Simulation summary

PBE gives a two-dimensional crystal of BP (space group No. 194) (1 layer) a theoretical E_g (direct) of 0.940 eV. When BP (F-43m) is measured, the smallest direct gap is 4.25 eV (film, photo- and electroreflectance).

vdW-DF predicts that the (100) surface of Ge₃Si (space group No. 12) (19.5 Å film, hydrogen-capped) has a valence band maximum below the vacuum level of 4.58 eV.

PBE predicts that the (112̄0) surface of Nb₂MoCN₂ (space group No. 187) (8.9 Å film) has an E_vac − E_F of 4.14 eV.

PBEsol gives a neutral vacant O site in Fe₂O₃ (space group No. 167) (40-atom cell, O-rich) a formation enthalpy of 3.43 eV.

PET-OMat-S (machine-learned potential) predicts that the (11-20) surface of InAlPSb (space group P3m1) (4.2 Å film) has a γ_surf of 0.41 J m⁻².

LDA predicts that PdIr3Si8 (space group Cmmm) has an electronic DOS in a window of about ±0.4 eV centered on the Fermi energy of 0.274 states/eV per atom.

PBE gives the (11-20) surface of CuAlNCl (space group P3m1) (8.1 Å film) a γ_surf of 0.76 J m⁻².

PBE+D3 gives KRb₃Se₂Br₆Cl₆ (space group No. 160) (remark: doubtful: it includes the strain energy of another functional's geometry) a formation energy referenced to the R3̄m phases of K₂SeBr₃Cl₃ and Rb₂SeBr₃Cl₃ of 0.304 meV/atom.

revPBE gives KCd₁₃ (space group No. 226) (remark: doubtful: the k-mesh, or the interpolation on it, may be too coarse) an electronic DOS in a window of about ±0.4 eV centered on the Fermi energy of 0.231 states/eV per atom.

PBE predicts that GaNbSi2 (space group P21) has an electronic DOS in a window of about ±0.2 eV centered on the Fermi energy of 0.330 states/eV per atom.

LDA gives a sheet of SnGeSe2 (space group Pmc21) (3 layers) a cleaving energy of 0.47 J m⁻².

rev-vdW-DF2 gives a neutral vacant I site in CdCl2-type NiI₂ (24-atom cell) an average outward movement of the atoms coordinating the defect site of 0.208 Å and a maximum host-atom displacement of 0.209 Å.

PBEsol gives a neutral vacant S site (next to 3 Hg and 1 Zn) in MgHgZn₃S₅ (space group No. 8) (30-atom cell) an average outward movement of the atoms coordinating the defect site of -0.369 Å and a maximum host-atom displacement of 0.589 Å.

HSE06@PBE predicts that the (100) surface of Zr2O2STe (space group P21) (11.6 Å film) has a theoretical E_g of 2.08 eV.

PBEsol0 gives a neutral vacant O site (site 4 of 6) in SnSiO₄ (space group No. 3) (36-atom cell) a theoretical maximum gap around the Fermi energy of 4.472 eV and a theoretical ε(lowest unoccupied) − ε(highest occupied) of 4.472 eV.

PBEsol predicts that the (100) surface of MgCd₄Se₅ (space group No. 119) (6.4 Å film) has a γ_surf of 0.40 J m⁻².

HSE06@PBE predicts that the (10-10) surface of Al5GaAs6 (space group P31m) (12.1 Å film) has a theoretical E_g (direct) of 2.328 eV.

PBEsol gives a neutral Co antisite on the Si site (8-fold site) in Co₃SeSi₂S (space group No. 160) (28-atom cell) an average outward movement of the atoms coordinating the defect site of 0.034 Å and a maximum host-atom displacement of 0.220 Å.

r²SCAN predicts that a sheet of Bi3Sb3Se3Te5S (remark: doubtful) has a valence band maximum below the vacuum level of 5.24 eV.

PBEsol predicts that a neutral W-on-Mo antisite in WMoN2 (space group P-6m2) (36-atom cell) has an electronic DOS in a window of about ±0.4 eV centered on the Fermi energy of 0.526 states/eV per atom.

HSE06@PBE predicts that the (010) surface of AgTlTe (space group No. 62) (7.4 Å film) has a theoretical E_g of 1.49 eV.

PBEsol predicts that the (11-20) surface of Ba2OS (space group R-3m) (6.2 Å film) has an average nearest-neighbor distance ⟨d_NN⟩ of 2.696 Å, a film thickness measured between the outermost atomic centers of 4.709 Å and a separation of the closest pair of atoms of 2.478 Å.

SevenNet-l3i5 (machine-learned potential) predicts that NiPd₃Pt₂Si₃ (space group No. 38) has a transverse sound velocity v_t of the polycrystalline aggregate of 1.833 km/s and a Debye temperature from elastic wave velocities of 255.9 K.

r²SCAN gives Sn₂GeW₃O₁₅ (space group No. 8) a m_e* of 1.66 m₀.

TPSS gives the (11-20) surface of LiBiO3 (space group R-3c) (8.2 Å film) a valence band maximum below the vacuum level of 7.26 eV.

PBE predicts that the (110) surface of PdSe2 (space group Pa-3) (6.6 Å film) has an electronic DOS in a window of about ±0.2 eV centered on the Fermi energy of 0.630 states/eV per atom.

r2SCAN+SOC predicts that In at the Sn position (3-fold site) in Sn₂Si₃C₂Ge₃ (space group No. 8) (1 in 6) (remark: doubtful: it includes the strain energy of another functional's geometry) has a substitution energy of -0.48 eV.

PET-OMAD-S (machine-learned potential) predicts that the (100) surface of HfZrO4 (space group P21) (5.0 Å film) has a γ_surf of 1.66 J m⁻².

PBE predicts that Re₇B₃ (space group No. 186) has an electronic DOS in a window of about ±0.4 eV centered on the Fermi energy of 0.510 states/eV per atom.

HSEsol gives the (101̄0) surface of wurtzite InN (space group No. 186) (12.3 Å film) a valence band maximum below the vacuum level of 5.68 eV.

PBEsol predicts that Au (space group Fm-3m) has a unit cell dimension a of 4.082 Å, a ρ_calc of 19.24 g cm⁻³, an average nearest-neighbor distance ⟨d_NN⟩ of 2.886 Å and a separation of the closest pair of atoms of 2.886 Å. Measurements on it find a = 4.079 Å (cubic, 300 K) and a density of 19.3 g/cm³ (fc cubic, 293 K).

rev-vdW-DF2 predicts that TiMoTe₄ (space group No. 187) has a unit cell dimension a of 3.638 Å and a c lattice constant of 13.76 Å.